Formula  Symmetry  measured  Method  Remark  Result
VNbB$_3$  Cmcm, #63  -  r2SCAN meta-GGA  -  formation energy from the elements -0.82 eV/atom
VTcOF$_5$·4H$_2$O  P2$_1$, #4  -  r²SCAN+U+rVV10  -  B$_0$ 40 GPa
B20 RuGe  -  -  G0W0 from r²SCAN, before the exciton  -  one-shot GW bandgap before subtracting the exciton binding energy 0.29 eV
Ti$_5$HfN$_6$  C2/m, #12  -  r2SCAN meta-GGA  -  shear modulus of elasticity 185.7 GPa; Young's modulus 458 GPa
RbK2(CO3)F  C2  -  HSE06 hybrid DFT  -  computed direct band gap 5.70 eV
PdRhSb  P4/nmm, #129  -  r2SCAN meta-GGA  -  energy difference (half-Heusler minus reference structure) 109 meV atom⁻¹
Ga$_3$Sr$_6$O  Cmc2$_1$, #36  -  r2SCAN meta-GGA  -  largest atom-resolved magnetic moment 0.39 μ_B; net magnetization 0.00 T; spin polarization ratio at the Fermi energy (absolute value) 0.00 %; min(E$_{non}$-FM) − E$_{FM}$ -22 meV per magnetic atom
AlSb  F-43m  shear modulus 31.1 GPa (zincblende, isotropic polycrystal average), Young's modulus 83 GPa (polycrystal, 298 K)  r²SCAN+rVV10  -  shear modulus of elasticity 32.3 GPa; Young's modulus 81.5 GPa
orthorhombic NiNdO$_3$  -  NiNdO3 (insulating perovskite, P21/c): band gap 0.2 eV (optical measurement)  r2SCAN meta-GGA  4f levels left out  computed E$_g$ 0.00 eV
Nb$_2$TaC$_2$  R$\bar{3}$m, #166  -  PBEsol+DMFT at 600 K with a fixed double counting  -  magnetic-ion contribution to the states at the poorer edge of the DMFT gap (0 if there is no gap or a wide band sets it) 0.00 %
perovskite RuYO$_3$(0 1 0)  -  -  r2SCAN meta-GGA  may be polar  surface energy per unit area 1.72 J/m²
SrGeSe$_2$  Pmc2$_1$, #26  -  HSE06 hybrid DFT  -  bulk modulus K at the HSE06 level 38.6 GPa; G$_{HSE06}$ 24 GPa; elastic modulus E at the HSE06 level 60 GPa
Mg$_3$K$_2$F$_8$  C2/m, #12  -  HSE06 hybrid DFT  -  computed E$_g$ 8.71 eV
Mo$_2$Hg$_2$O$_7$  P2/c, #13  -  G0W0 from r²SCAN, before the exciton  -  one-shot GW bandgap before subtracting the exciton binding energy 3.73 eV
Ca$_3$P$_2$  P$\bar{3}$m1, #164  Ca3P2 (phase not stated): formation enthalpy -506.5 kJ/mol, or -1.05 eV/atom (298 K, relative to white phosphorus)  r2SCAN meta-GGA  -  formation energy from the elements -1.32 eV/atom
In$_2$GeS  I$\bar{4}$2d, #122  -  r2SCAN meta-GGA  -  atomic volume 27.8 Å3/atom